Computed values

alpha-Bi2O2(SeO3) (Aem2)
functional: r2SCAN+rVV10
ΔHf: -1.3 eV/atom
expt.: formation enthalpy -959.49 kJ/mol (298.15 K, solution reaction calorimetry)

Ba2SmInTe5 (Cmc21)
functional: revPBE+D3
remark: 4f levels left out
calculated direct gap Eg^dir: 0.66 eV

smithsonite (zinc(II) carbonate)
functional: r2SCAN+rVV10, Reuss's bound, as under hydrostatic pressure
bulk modulus: 136 GPa
expt.: bulk modulus 124 GPa

2H-molybdenum(IV) selenide (P63/mmc)
functional: BEEF-vdW
atomic volume: 22 A^3/atom

α-lithium metaborate
functional: HSEsol
ΔHf: -2.5 eV/atom
expt.: formation enthalpy -1032.2 kJ/mol (298.15 K)

Tl3AsS4 (Pnma)
functional: vdW-DF-cx
calculated bandgap: 1.2 eV
expt.: band gap 1.8 eV

tricalcium tungstate (P21/c)
functional: HSE06, corrected for spin-orbit coupling
ΔHf: -2.8 eV/atom
expt.: formation enthalpy -3.0399 eV/atom (298 K)

BaTiSi3O9 (P-6c2)
functional: BEEF-vdW
atomic volume: 14 A^3/atom
expt.: volume 13.31 Å³/atom (diffraction)

chalcopyrite zinc tin diphosphide (I-42d)
functional: vdW-DF-cx
cell length a: 5.637 Å
unit cell dimension c: 11.314 Å
expt.: a = 5.651, c = 11.302 Å (chalcopyrite, ordered, X-ray diffraction)

Na2Ti6O13 (C2/m)
functional: revPBE
ΔHf: -2.8 eV/atom
expt.: formation enthalpy -6320 kJ/mol (powder, 298.15 K, hydrofluoric acid solution calorimetry)

molybdenum(V) fluoride (C2/m)
functional: r2SCAN
cell length a: 9.598 Å
length of lattice vector b: 14.302 Å
unit cell dimension c: 5.137 Å
angle between the a and c axes: 96.85 °
expt.: a = 9.65, b = 14.245, c = 5.31 Å (293 K, powder XRD, on the paper's own axes)

bismuthinite (Bi2S3) (Pnma)
functional: r2SCAN0
remark: without LO-TO splitting
top zone-centre optical mode: 325 1/cm